CdZnMo2O8 (cadmium zinc molybdenum oxide) in P2, biaxial ε∥ = +0.8%, (100) plane
functional: WC
computed smallest direct gap: 2.031 eV

ZnSnCTe in I212121, biaxial ε∥ = +2%, (001) plane
functional: PBE
lattice constant a: 5.483 Å
lattice constant b: 5.603 Å
lattice constant c: 11.94 Å
density: 5.864 g/cm³
mean distance to the nearest neighbour: 2.326 Å
shortest distance from Sn to its first shell of neighbours: 2.249 Å

MgGd2Ge2 (magnesium gadolinium germanide) in P4/mbm
functional: PBE+U
magnetic moment: 0.00 μB per atom

chalcopyrite MgSiN2, external pressure of 2.5 GPa
functional: HSE06@PBE
computed band gap: 4.78 eV
measured: MgSiN2 (Pna21) at ambient pressure: band gap 5.6 eV (X-ray emission and absorption)

Zn5S3Se2 in Cm, +1% uniaxial strain along [001]
functional: PBE
volume: 21.6 Å³ per atom

CoSe in P63/mmc
functional: PBE
volume: 14.6 Å³ per atom
measured: volume 15.12 Å³/atom (diffraction)

Ga2PAs in P3m1
functional: LDA
bulk modulus: 82 GPa

ZrZn3 intermetallic in Pm-3m
functional: SevenNet-0 (machine-learned potential)
remark: without LO-TO splitting
highest zone-center phonon: 190 cm⁻¹

HfSSe, sheet
functional: LDA+SOC
computed band gap: 0.39 eV

MoSSe, free-standing 2D crystal
functional: PET-OMAD-S (machine-learned potential)
lowest optical phonon at the zone centre (negative if imaginary): 130.3 cm⁻¹

BiFe2AlO6 (bismuth iron aluminum oxide) in R3, biaxial ε∥ = -0.8%, (0001) plane
functional: PET-OMat-S (machine-learned potential)
energy relative to the unstrained cell: 1.506 meV/atom
mean in-plane stress, positive in tension: -2.651 GPa

NbMo intermetallic in Cmmm
functional: PBE
volume: 16.8 Å³ per atom